Calculated properties

In experiments on Sr2GaSbO6 (I4/m), the band gap is 3.83 eV (B-site ordered tetragonal double perovskite, powder, 300 K, diffuse reflectance). With an optimally tuned hybrid with spin-orbit coupling, we obtain for tetragonal double perovskite Sr2GaSbO6 a calculated band-gap energy of 4.05 eV.
With G0W0 from r2SCAN (with r2SCAN's spin-orbit coupling added), we obtain for orthorhombic KIO3 (Pna2_1) a calculated smallest direct gap from G0W0 with spin-orbit coupling of 5.35 eV and a lowest direct bandgap relative to the fundamental bandgap (one-shot GW with spin-orbit interaction) of 0.00 eV.
Calculations on rhombohedral CuAsTe2 (R3m) with DFT-HSE06 yield a mean atomic volume of 26.1 Å³/atom.
Measurements on H2Si2O3 (R-3) find a density of 1.88 g/cm³ (293 K). With r2SCAN+rVV10, we obtain for hexagonal H2Si2O3 (P6mm) a mass per unit volume of 1.60 g/cc, a decomposition energy ΔE_d (compound minus competing phases) of 64 meV per atom and a cohesive energy of the solid of 5.17 eV per atom.
With DFT-r2SCAN, we obtain for hexagonal ThPtBe (P-6m2) a formation enthalpy of -0.81 eV per atom.
Calculations on tetragonal Mg9NiCu8Sn9 (I-4m2) (non-spin-polarized) with DFT-r2SCAN yield a mean atomic volume of 19.6 Å³/atom.
With r2SCAN+rVV10, we obtain for monoclinic GaAlSe3 (Cc) a mass per unit volume of 4.50 g/cc, a decomposition energy ΔE_d (compound minus competing phases) of 2 meV per atom and a cohesive energy of the solid of 3.82 eV per atom.
With vdW-DF-cx, we obtain for rhombohedral AuInO2 (R-3m) a magnetic moment of 0.00 μB/atom.
Calculations on NaTl3 (P2/m) with DFT-r2SCAN yield a mean atomic volume of 28.9 Å³/atom.
Calculations on Rb6OSe2 (P-3) with r2SCAN+rVV10 yield a calculated band-gap energy of 1.92 eV.
With DFT-r2SCAN, we obtain for trigonal Sr2LaN2Cl (P-3m1) (remark: without LO-TO splitting) a highest phonon wavenumber at q = 0 (without LO–TO splitting) of 469 cm-1.
Calculations on monoclinic K3Bi2(AsO4)3 (C2/c) with r2SCAN, of the electrons alone, at long wavelengths yield an optical refractive index of 1.861 and a birefringence Δn of 0.045.
Calculations on trigonal Pb2Os(CN)6 (P-3) with r2SCAN+rVV10 (remark: without LO-TO splitting) yield a highest phonon wavenumber at q = 0 (without LO–TO splitting) of 2181 cm-1.
With a learned potential, harmonic, on a structure that the potential relaxed and DFT didn't, we obtain for orthorhombic NaAlF4 (Pbcm) a MLIP-predicted lowest ω_opt(Γ) (< 0 if imaginary) of -24 cm-1, a highest Γ-point phonon frequency without LO-TO splitting (machine-learning potential) of 756 cm-1, a lowest cell-doubling zone-boundary phonon frequency (MLIP, imaginary modes shown as negative) of -34 cm-1, a frequency of the most unstable phonon mode with a machine-learned interatomic potential (negative, or 0 if all modes are stable) of -34 cm-1 and a highest phonon wavenumber calculated with a machine-learning force field of 851 cm-1.
With r2SCAN+rVV10, we obtain for Cd2SbP2Br (C2/c) a maximum Brillouin figure of merit n⁷p²/(ρv) of 1363 10⁻⁹ m² s/kg, a mean refractive index change per unit pressure of 18.92 10⁻³ per GPa, a max. stress optical coefficient (SOC) of 38.78 per TPa and a maximum acousto-optic figure of merit M_2 for longitudinal waves of 34.69 10⁻¹⁵ s³/kg.
With DFT-r2SCAN, we obtain for tetragonal TlGaBr2F2 (P4/mmm) a mean atomic volume of 22.1 Å³/atom.
Calculations on tetragonal ZnB2S4 (I-4) (temperature: 300, doping: 19) with a relaxation time of 10 fs in r2SCAN yield a maximum n-type power factor at 300 K (τ = 10 fs) of 3.3 μW/(cm K²) and a p-type power factor maximised over carrier concentration at 300 K for a 10 fs scattering time of 42.4 μW/(cm K²).
With r2SCAN, from the Fermi surface, we obtain for hexagonal ZrTiNi3Pt3 (P6_3/mmc) a mean plasma frequency of 1.61 eV.
With r2SCAN+rVV10, we obtain for tetragonal LuTaCN (P4/nmm) a magnetic moment of 0.00 μB/atom.
With DFT-r2SCAN, we obtain for hexagonal Tl3AsO4 (P6_3) an effective hole mass m_h* along the direction of largest mass of 2.37 m_0, an energy separation between the highest and second-highest valence bands at the VBM k-point of 0.23 eV, a smallest vertical energy difference between the electron band and the next band near the CB edge of 0.66 eV and a closest approach in energy of the top valence band to the next lower band around the VBM of 0.02 eV.
With DFT-r2SCAN, we obtain for rhombohedral CsVF6 (R-3) a formation enthalpy of -3.11 eV per atom.
Calculations on tetragonal HgCrO4 (I4_1/amd) with the Bethe-Salpeter equation (on r2SCAN's bands) yield a BSE binding energy of the lowest singlet exciton of 0.866 eV, a splitting between the lowest singlet and the lowest bright exciton of 52 meV, a splitting between the lowest singlet and the first non-dark singlet of 52 meV, a total oscillator strength of the first bright excitonic transition of 1.06 per nm³, an oscillator strength of the first bright exciton along its strongest polarization direction of 1.6 per nm³ and an exciton singlet–triplet splitting of 282.3 meV.
With DFT-r2SCAN, we obtain for hexagonal AcNiPb (P-6m2) a mean atomic volume of 27.3 Å³/atom.
Calculations on orthorhombic RbCu2TaS4 (Pma2) with DFT-r2SCAN yield a magnetic moment of 0.00 μB/atom.
With DFT-r2SCAN, we obtain for tetragonal TlLaF4 (P4/mmm) a magnetic moment of 0.00 μB/atom.
When LiReO4 (P-1) is measured, the volume is 14.47 Å³/atom (diffraction). Calculations on tetragonal LiReO4 (I4_1/a) with DFT-r2SCAN yield a mean atomic volume of 12.6 Å³/atom.
With DFT-r2SCAN, we obtain for rhombohedral InNbS2 (R-3m) a mass per unit volume of 5.25 g/cc, a decomposition energy ΔE_d (compound minus competing phases) of 113 meV per atom, a cohesive energy of the solid of 4.62 eV per atom and a D(E_F) of 0.45 per eV per atom.
Calculations on Hg2PI (I-42d) with r2SCAN+rVV10 yield a magnetic moment of 0.00 μB/atom.
Calculations on orthorhombic K2SnO3 (Cmc2_1) with r2SCAN, for one domain at 0 K yield a magnitude of the longitudinal piezoelectric coefficient d_33 along c of 4.8 pC/N.
Calculations on tetragonal Ba5Au2O8 (I4/mmm) with DFT-r2SCAN yield a formation enthalpy of -2.12 eV per atom.
As measured, BiSeI (Pnma) has a density of 7.16 g/cm³ (298 K, X-ray). With r2SCAN+rVV10, we obtain for BiSeI (Pmmn) a mass per unit volume of 6.39 g/cc, a decomposition energy ΔE_d (compound minus competing phases) of 45 meV per atom and a cohesive energy of the solid of 2.68 eV per atom.
Calculations on tetragonal LaW2O6 (P4/mmm) with DFT-r2SCAN yield a mass per unit volume of 8.31 g/cc, a decomposition energy ΔE_d (compound minus competing phases) of 97 meV per atom, a cohesive energy of the solid of 6.72 eV per atom and a D(E_F) of 0.13 per eV per atom.